{"formula": "Cs2NaLiZn2O4", "sg": "Cm", "xc": "r2SCAN+rVV10", "remark": "doubtful", "harmonic mean of the directional hole effective masses [m_e]": 1.542}
{"formula": "ZnSnSe3", "sg": "R-3", "xc": "r2SCAN meta-GGA", "harmonic mean of the directional hole effective masses [m_e]": 0.414}
{"formula": "Ag2ScGaSSe3", "sg": "P1", "xc": "DFT-LDA", "harmonic mean of the directional hole effective masses [m_e]": 0.774}
{"formula": "Li2TaNbO4", "sg": "P-3m1", "case": "2:2 superlattice", "xc": "DFT (PBEsol)", "harmonic mean of the directional hole effective masses [m_e]": 0.775, "G_Hill [GPa]": 112.5, "Young's modulus E in the Hill approximation [GPa]": 276.4, "νH": 0.228, "isotropic aggregate VP [km/s]": 6.417, "polycrystalline transverse sound velocity [km/s]": 3.809}
{"formula": "YGaF6", "sg": "Fm-3m", "xc": "HSE06 hybrid DFT", "remark": "doubtful", "harmonic mean of the directional hole effective masses [m_e]": 3.805}
{"formula": "In2SeBr4", "sg": "I4/mmm", "xc": "DFT (PBEsol)", "harmonic mean of the directional hole effective masses [m_e]": 0.285, "G_Hill [GPa]": 7.07, "Young's modulus E in the Hill approximation [GPa]": 18.42, "C11 [GPa]": 27.43, "C12 [GPa]": 10.26}
{"formula": "Rb2AuLiSe2", "sg": "C2/m", "xc": "WC", "harmonic mean of the directional hole effective masses [m_e]": 1.184}
{"formula": "InGaSSe2", "sg": "Cc", "xc": "DFT (PBEsol)", "remark": "doubtful", "harmonic mean of the directional hole effective masses [m_e]": 1.068}
{"formula": "NaLiPd3O4", "sg": "Imm2", "xc": "DFT (PBEsol)", "harmonic mean of the directional hole effective masses [m_e]": 0.642, "G_Hill [GPa]": 29.24, "Young's modulus E in the Hill approximation [GPa]": 78.96, "highest zone-center phonon frequency of the computed cell [1/cm]": 585.6, "νH": 0.350, "isotropic aggregate VP [km/s]": 4.425}
{"formula": "Bi2O2Se", "sg": "Immm", "xc": "PBEsol+D3(BJ)", "harmonic mean of the directional hole effective masses [m_e]": 0.723, "observed": "Bi2O2Se (I4/mmm): hole mass 2.41 m_e (single crystal, longitudinal, ARPES)"}
{"formula": "In2AlGa3P6", "sg": "P1", "xc": "r2SCAN+D3(BJ)-ATM", "harmonic mean of the directional hole effective masses [m_e]": 0.240}
{"formula": "Hg3Zn3S4Se2", "sg": "P3m1", "xc": "TASK", "harmonic mean of the directional hole effective masses [m_e]": 0.391}
{"formula": "Cs4AuCuAs2", "sg": "C2/m", "xc": "r2SCAN meta-GGA", "harmonic mean of the directional hole effective masses [m_e]": 1.070}
{"formula": "Al4TiO8", "sg": "C2/m", "xc": "rev-vdW-DF2", "harmonic mean of the directional hole effective masses [m_e]": 3.824}
{"formula": "AuAlSe2", "sg": "P-4m2", "xc": "TASK", "harmonic mean of the directional hole effective masses [m_e]": 0.330}
{"formula": "SbInF6", "sg": "R-3", "xc": "DFT (PBEsol)", "remark": "doubtful", "harmonic mean of the directional hole effective masses [m_e]": 1.303}